Cd2HgSeTe2 (Cm, No. 8) by PET-OMAD-S (machine-learned potential) -> shear modulus (Hill average) 12.95 GPa, Young's modulus (Hill average) 35.31 GPa, Poisson's ratio (Hill average) 0.364, longitudinal speed of sound in a polycrystal 3.045 km/s, transverse speed of sound in a polycrystal 1.409 km/s, elastic Debye temperature 148.5 K
Ba3SrTa2O9 (P63/m, No. 176), neutral missing Ta atom, calculated in a cell of 30 atoms by optB88-vdW (remark: doubtful: the cell, or its vacuum, may be too small for this result) -> net spin moment of the cell 1 μB, largest spin moment on one atom 0.302 μB
SrGeTeO6 (P312, No. 149) by hybrid DFT (HSE06) -> lattice constant a 5.069 Å, lattice constant c 5.451 Å, density 5.254 g/cm³, mean distance to the nearest neighbour 1.974 Å, shortest distance between two atoms 1.901 Å [measured: a = 5.066 Å (X-ray diffraction)]
TiNbWRu (Pmmm), neutral Ru-on-W antisite, 32-atom cell by HSEsol -> density of states within about 0.4 eV of the Fermi level 0.449 states/eV per atom
RbEuS2 (R-3m, No. 166), (11-20) face, 4.1 Å thick film by DFT (r2SCAN) (remark: doubtful: it includes the strain energy of another functional's geometry) -> surface energy 0.5 J/m2
MoSeTe (P63mc, No. 186), neutral missing Se atom, 24-atom supercell, elemental reference states by rev-vdW-DF2 -> formation energy 3.3 eV
Ta4Ga2N (Pbam, No. 55) by HSEsol+SOC -> calculated band gap 0.0 eV
Mn (manganese) (P63/mmc, No. 194), (0001) face, 5.9 Å thick film by MEAM (force field) -> surface energy 1.3 J/m2
La10Ag8ZnCu (I4/mmm, No. 139) by hybrid DFT (HSE06) -> calculated band gap 0.0 eV
BaPtZn (P-6m2, No. 187), (11-20) face, 17.5 Å thick film by DFT (r2SCAN) -> surface energy 0.7 J/m2
Nb2Ru (Fmmm, No. 69) by MACE-MPA-0 (machine-learned potential) -> shear modulus (Hill average) 54.04 GPa, Young's modulus (Hill average) 150.2 GPa, elastic constant C11 287.5 GPa, elastic constant C12 195.9 GPa, elastic constant C13 175.3 GPa, elastic constant C33 385.2 GPa
SrMgGa4 (P-6m2), (11-20) surface, 4.4 Å film by vdW-DF3-opt2 (remark: doubtful) -> density of states within about 0.2 eV of the Fermi level 0.720 states/eV per atom
Cd6Zn2SSe7 (P3m1), neutral S-on-Se antisite (site 1 of 7), 48-atom cell, from the pure elements by DFT-LDA (remark: doubtful: it includes the strain energy of another functional's geometry) -> formation energy -0.3 eV
hexagonal YGaO3 (P63cm, No. 185) by hybrid DFT (HSE06) -> formation energy -2.9 eV/atom
Y2ZrIr3 (P63/mmc, No. 194) by DFT (PBEsol) (remark: without LO-TO splitting) -> highest zone-center phonon 245 cm-1
BaFe2H6 (P6/mmm, No. 191), (10-11) face, 12.3 Å thick film by r²SCAN+rVV10 -> density of states within about 0.2 eV of the Fermi level 0.133 states/eV per atom, spin polarisation near the Fermi level -33.92 %, largest spin moment on one atom 2.687 μB
Rh2CoSb (I4/mmm) by SCAN+rVV10 (remark: doubtful: it includes the strain energy of another functional's geometry) -> formation energy -0.3 eV/atom
SnAs (I4mm) by LDA+SOC -> density of states within about 0.2 eV of the Fermi level 0.278 states/eV per atom, mean Fermi velocity 12.79 10⁵ m/s
Rh4NiZn (C2/m, No. 12), (010) face, 3.9 Å thick film by r²SCAN+rVV10 -> surface energy 2.8 J/m2
CaZn2Sb2 (P-3m1, No. 164), (10-11) face, 6.8 Å thick film by DFT-LDA -> ionization potential 4.4 eV
CaAlSiN3 (CASN) (P21, No. 4) by DFT (r2SCAN) -> hole mass (harmonic mean over directions) 1.713 m_e
YAgSe2 (P-421m) by DFT (PBEsol) -> bulk modulus 58 GPa
Hf6PdIn2 (P-62m, No. 189), neutral antisite Hf on the In sublattice, calculated in a cell of 27 atoms by HSE12s -> density of states within about 0.4 eV of the Fermi level 0.689 states/eV per atom
BaIrGa2 (P63/mmc), neutral Ba vacancy, 32-atom cell, from the pure elements by DFT (r2SCAN) -> formation energy 2.5 eV